First-principles data

Within HSE12s+SOC, SrPt2SnGe (space group No. 129) is found to have a calculated E_gap of 0.00 eV. Within r²SCAN+rVV10, Ba2SnGeO6 (space group No. 123) (lattice fixed to that of Ba2SnPbO6) is found to have a calculated E_gap of 0.00 eV. Cr5B3 (space group No. 140) ((001) biaxial strain, ε = +0.75%) was studied in DFT (LDA), where its calculated E_gap equals 0.00 eV. Measurements on unstrained Cr5B3 (I4/mcm) find a band gap of 0 eV (metallic, no gap). Within DFT (r2SCAN), Np2Ni2In (space group No. 127) (uniaxial strain ε = +1.2% along [110]) (remark: not the ground state) is found to have a calculated E_gap of 0.00 eV. Within hybrid DFT (HSE06), Ni4In5 (space group No. 139) is found to have a calculated E_gap of 0.00 eV. Cd2Hg3ZnS6 (space group No. 156) was studied in hybrid DFT (HSE06), where its calculated E_gap equals 1.15 eV. Within r²SCANh, LaHO2 (space group No. 11) is found to have a calculated E_gap of 5.23 eV. Within hybrid DFT (HSE06), BaGe7P12 (space group No. 148) ((0001) biaxial strain, ε = -1%) is found to have a calculated E_gap of 1.68 eV. As measured, unstrained BaGe7P12 (R-3) has a band gap of 1.6 eV (powder, diffuse reflectance). TiTa2Nb6 (space group P-31m) (on the lattice of TiTa2Mo6) was studied in DFT (r2SCAN), where its calculated E_gap equals 0.00 eV. Within hybrid DFT (HSE06), La2YAlO6 (space group No. 87) (lattice fixed to that of La2ScAlO6) is found to have a calculated E_gap of 4.83 eV. Within MN12-SX, TaWSSe3 (space group P-3m1) (at 8 GPa) is found to have a calculated E_gap of 0.00 eV. Ti5Ta (space group No. 189) (uniaxial strain ε = +2.4% along [0001]) was studied in hybrid DFT (HSE06), where its calculated E_gap equals 0.00 eV. iridium diboride (IrB2) (space group No. 59) was studied in vdW-DF, where its calculated E_gap equals 0.00 eV. ordered Cd0.6Zn0.4Te (space group No. 8) ((100) biaxial strain, ε = +1.6%) was studied in hybrid DFT (HSE06) (remark: doubtful: the k-mesh, or the interpolation on it, may be too coarse), where its calculated E_gap equals 1.58 eV. When Cd0.6Zn0.4Te (alloy, F-43m) is measured, the band gap is 1.84 eV (film, 4.5 K, exciton photoluminescence plus binding energy). Within hybrid DFT (HSE06), Fe2TeSeS2 (space group No. 6) (remark: doubtful) is found to have a calculated E_gap of 0.34 eV. Within M08-SO, H4NiO2Br2 (space group No. 12) is found to have a calculated E_gap of 7.00 eV.